Crystal; Symmetry; System; Method; Remark; Result; experiment
manganese zinc telluride Mn2ZnTe3; No. 164; -1.5% axial strain in the [0001] direction; MACE-MPA-0 (machine-learned potential); -; "energy relative to the unstrained cell 0.942 meV/atom; uniaxial stress, positive in tension -0.827 GPa"; -
rutile VO2; -; -2% axial strain in the [100] direction; PET-OMat-S (machine-learned potential); -; volume 10 Å³/atom; unstrained VO2 (P42/mnm): volume = 9.77 Å³/atom (diffraction)
L12-ordered Fe3Pt; -; -; PBE; -; "lattice constant a 3.736 Å; density 11.55 g/cm³; mean distance to the nearest neighbour 2.642 Å"; a = 3.75 Å (L1_2)
w-BN; -; +3% axial strain in the [0001] direction; PBEsol; -; static dielectric constant 7; unstrained BN (hexagonal, P63/mmc): static permittivity = 4.15 (ceramic, 298 K, hot-pressed, field parallel to pressing direction, 100 Hz to 100 MHz)
Cd2SSe; Pm; -; PBE; -; electron effective mass 0.09 m_e; -
rock-salt LaSb; Fm-3m; +2% biaxial strain in the (001) plane, other dimensions held; PBEsol; -; "energy relative to the unstrained cell 11.71 meV/atom; mean in-plane stress, positive in tension 2.797 GPa"; -
rhombohedral Al4C3; -; (11-20) in-plane biaxial strain of +1.2%; SevenNet-l3i5 (machine-learned potential); without LO-TO splitting; highest zone-center phonon 799 cm-1; Al4C3 (R-3m): highest zone-centre phonon = 864 cm⁻¹ (the highest of six Raman-active modes, at room temperature, by Raman spectroscopy, on a powder)
ordered Cd0.25Zn0.75Te; No. 8; under 12 GPa pressure; LDA; -; electron effective mass 0.22 m_e; -